First-principles data

When La2MoN2O2 (P-6m2) (at 2.5 GPa) is calculated with MACE-MPA-0 (machine-learned potential), the mean atomic volume is 16.0 A^3/atom.
When chlorargyrite (AgCl) ((111) biaxial strain, ε = -3%) is calculated with HSE06@PBE, the calculated E_gap is 2.27 eV. In the lab, unstrained AgCl (Fm-3m) shows a band gap of 3.2 eV (indirect).
We ran GGA-PBEsol on Ag2S (Cmcm) (-3% uniaxial strain along [100]) and found that its a-axis lattice constant is 4.512 Å, its b is 7.195 Å, its cell length c is 7.379 Å, its D_calc is 6.871 g/cm^3, its ⟨dNN⟩ is 2.411 Å and its shortest Ag nearest-neighbour distance is 2.382 Å. Experiment gives unstrained Ag2S (P21/c) a density of 7.32 g/cm³ (293 K).
We ran GGA-PBE on TaVO5 (P4/nmm) and found that its mean atomic volume is 13.4 A^3/atom. Measurements on TaVO5 (Pnma) find a volume of 16.19 Å³/atom (diffraction).
We ran SevenNet-0 (machine-learned potential) on ScInAl2O6 (scandium indium aluminum oxide) (P-3m1) (+2% [11-20] uniaxial strain, lateral dimensions fixed) and found that its E_strain is 3.678 meV per atom and its uniaxial stress σ (positive in tension) is 5.303 GPa.
We ran MACE-MPA-0 (machine-learned potential) on ScSn3N4 (scandium tin nitride) (Pm-3m) and found that its formation energy from the elements is 0.04 eV atom⁻¹.
We ran MACE-MPA-0 (machine-learned potential) on RuGa2 intermetallic (Fddd) and found that its formation energy from the elements is -0.38 eV atom⁻¹. In experiments on it, the formation enthalpy is -123 kJ/mol (give or take 0.017, by direct synthesis calorimetry).
When ordered Cd0.5Hg0.5Se0.5Te0.5 (Pmm2) is calculated with SCAN (remark: doubtful: it includes the strain energy of another functional's geometry), the formation energy from the elements is -0.37 eV atom⁻¹.